First-principles data

We ran HISS on Ba1 Ga2 Rh3 [P6/mmm] (remark: doubtful: differences from other cells or methods may come from unequal k-meshes, smearings or other settings) and found that its electronic DOS in a window of about ±0.2 eV centered on the Fermi energy is 0.282 states/eV per atom.
We ran HSE on Hf5Ga2C3 [R-3m] (at 12 GPa) and found that its electronic DOS in a window of about ±0.2 eV centered on the Fermi energy is 0.206 states/eV per atom.
We ran r²SCAN+rVV10 on CaYPd2 [P4/mmm] and found that its electronic DOS in a window of about ±0.2 eV centered on the Fermi energy is 0.463 states/eV per atom and its average band velocity magnitude at E_F is 6.295 10⁵ m/s.
We ran HISS on ordered WNbSi1.5Ge0.5 [Pm] and found that its electronic DOS in a window of about ±0.2 eV centered on the Fermi energy is 0.323 states/eV per atom.
We ran r²SCAN+SOC on Al1 As2 In2 N1 [P3m1] and found that its electronic DOS in a window of about ±0.2 eV centered on the Fermi energy is 0.077 states/eV per atom.
We ran GGA-PBEsol on Pt1 Ru1 [P4/mmm] (applied [100]–[001] shear of +3.6%) and found that its electronic DOS in a window of about ±0.2 eV centered on the Fermi energy is 1.350 states/eV per atom, its average band velocity magnitude at E_F is 4.780 10⁵ m/s, its energy relative to the unstrained structure is 13.21 meV per atom and its τ is 8.138 GPa.
When Pt [Fm-3m] (+3% uniaxial strain along [111]) is calculated with AM05, the electronic DOS in a window of about ±0.2 eV centered on the Fermi energy is 1.742 states/eV per atom, the average band velocity magnitude at E_F is 4.335 10⁵ m/s, the Drude ħω_p (rms average over x, y and z) is 8.935 eV, the ω_p (basal plane) is 9.208 eV, the Drude plasma energy ħω_p along the c axis is 8.361 eV and the (ρλ)_avg over directions is 3.545 10⁻¹⁶ Ω m². Measurements on unstrained Pt (Fm-3m) find a plasma energy of 5.1 eV and a plasma energy of 5.15 eV (Drude fit by eye to infrared optical constants).
We ran HSE on MgPt2In [Cmcm] and found that its electronic DOS in a window of about ±0.2 eV centered on the Fermi energy is 0.210 states/eV per atom.
When Ag1 In1 Zn1 [P-6m2] is calculated with WC, the electronic DOS in a window of about ±0.2 eV centered on the Fermi energy is 0.265 states/eV per atom and the average band velocity magnitude at E_F is 11.80 10⁵ m/s.
We ran HSE on ordered Sn0.5Ge0.5 [P4/nmm] and found that its electronic DOS in a window of about ±0.2 eV centered on the Fermi energy is 0.457 states/eV per atom and its average band velocity magnitude at E_F is 11.80 10⁵ m/s.
When Ba1 Pt1 Sn1 [P-6m2] is calculated with HSE, the electronic DOS in a window of about ±0.2 eV centered on the Fermi energy is 0.757 states/eV per atom and the average band velocity magnitude at E_F is 4.713 10⁵ m/s.
We ran v2-sregTM on WAs2 [P6422] and found that its electronic DOS in a window of about ±0.2 eV centered on the Fermi energy is 0.470 states/eV per atom.
We ran GGA-PBEsol on Ag5Pd [P-62m] (on the lattice of Ag5In) and found that its electronic DOS in a window of about ±0.2 eV centered on the Fermi energy is 0.298 states/eV per atom.
We ran LDA on Co1 Ni2 Pd1 [R3m] (+2.4% (0001) biaxial strain, out-of-plane dimension fixed) and found that its electronic DOS in a window of about ±0.2 eV centered on the Fermi energy is 1.404 states/eV per atom, its average band velocity magnitude at E_F is 2.505 10⁵ m/s, its near-E_F spin polarization is -71.72 % and its largest on-site spin moment is 1.780 Bohr magnetons.
We ran r²SCAN on Ga2 In6 Mn1 [P-62m] and found that its electronic DOS in a window of about ±0.2 eV centered on the Fermi energy is 0.467 states/eV per atom and its largest on-site spin moment is 4.138 Bohr magnetons.
When Cr1 Nb6 [C2/m] (uniaxial strain ε = -0.5% along [100]) is calculated with optB86b-vdW, the electronic DOS in a window of about ±0.2 eV centered on the Fermi energy is 1.265 states/eV per atom.
We ran rVV10 on Ca1 Nb2 Pt2 [I4/mmm] and found that its electronic DOS in a window of about ±0.2 eV centered on the Fermi energy is 1.140 states/eV per atom.
We ran GGA-PBEsol on Ag1 Cd1 F1 Se1 [P4/nmm] (using the AgPbSeF cell parameters) and found that its electronic DOS in a window of about ±0.2 eV centered on the Fermi energy is 0.158 states/eV per atom.
When Al2 As1 B2 N3 [Cmm2] is calculated with MS1, the electronic DOS in a window of about ±0.2 eV centered on the Fermi energy is 0.085 states/eV per atom.
When Nb1 Ru2 Ta2 W1 [Cmmm] (at p = 15 GPa) is calculated with r²SCAN+SOC, the electronic DOS in a window of about ±0.2 eV centered on the Fermi energy is 0.583 states/eV per atom.
When In1 Sn1 Zr2 [P4/mmm] is calculated with SG4, the electronic DOS in a window of about ±0.2 eV centered on the Fermi energy is 0.554 states/eV per atom and the average band velocity magnitude at E_F is 5.076 10⁵ m/s.
We ran GGA-PBEsol on Ag2 Cu1 Pt3 [P-3m1] and found that its electronic DOS in a window of about ±0.2 eV centered on the Fermi energy is 0.417 states/eV per atom, its Hill shear modulus is 68.74 GPa, its VRH-averaged elastic modulus E is 185.8 GPa, its single-crystal elastic constant C11 is 357.3 GPa, its single-crystal elastic constant C12 is 152.3 GPa and its single-crystal elastic constant C13 is 138.4 GPa.
When TiPt2S2Se4 [P3m1] (at 1 GPa) is calculated with r²SCAN+D3(BJ), the electronic DOS in a window of about ±0.2 eV centered on the Fermi energy is 0.171 states/eV per atom.
When Ag2 As3 Cu1 Sr3 [R32] is calculated with GGA-PBEsol, the electronic DOS in a window of about ±0.2 eV centered on the Fermi energy is 0.202 states/eV per atom.
We ran OFR2 on Au1 Ti1 Zr1 [Imma] and found that its electronic DOS in a window of about ±0.2 eV centered on the Fermi energy is 1.317 states/eV per atom.
We ran LDA on ordered Hf0.5Zr0.5STe [Cm] (+2% isotropic strain within the (100) plane) and found that its electronic DOS in a window of about ±0.2 eV centered on the Fermi energy is 0.100 states/eV per atom.
When Hf1 Se1 Te1 [P3m1] (at p = 4.5 GPa) is calculated with r²SCAN+rVV10, the electronic DOS in a window of about ±0.2 eV centered on the Fermi energy is 0.166 states/eV per atom and the average band velocity magnitude at E_F is 3.836 10⁵ m/s.
We ran HSE on O2 Ru2 S4 Sr1 [C2] (-1% isotropic strain within the (001) plane) and found that its electronic DOS in a window of about ±0.2 eV centered on the Fermi energy is 0.151 states/eV per atom.
We ran MN15-L on Pd2B [Pnnm] (+1% uniaxial strain along [001]) and found that its electronic DOS in a window of about ±0.2 eV centered on the Fermi energy is 0.256 states/eV per atom.
We ran WC on Ge1 Rh3 Y2 [R-3m] and found that its electronic DOS in a window of about ±0.2 eV centered on the Fermi energy is 0.548 states/eV per atom.
We ran WC on Hf1 N1 Ta1 [P3m1] and found that its electronic DOS in a window of about ±0.2 eV centered on the Fermi energy is 0.228 states/eV per atom and its average band velocity magnitude at E_F is 4.551 10⁵ m/s.
We ran HSE on Cr4 Ga1 [I4/m] and found that its electronic DOS in a window of about ±0.2 eV centered on the Fermi energy is 0.461 states/eV per atom, its Hill shear modulus is 146.6 GPa, its VRH-averaged elastic modulus E is 366.7 GPa, its single-crystal elastic constant C11 is 421.6 GPa, its single-crystal elastic constant C12 is 156.2 GPa and its single-crystal elastic constant C13 is 152.3 GPa.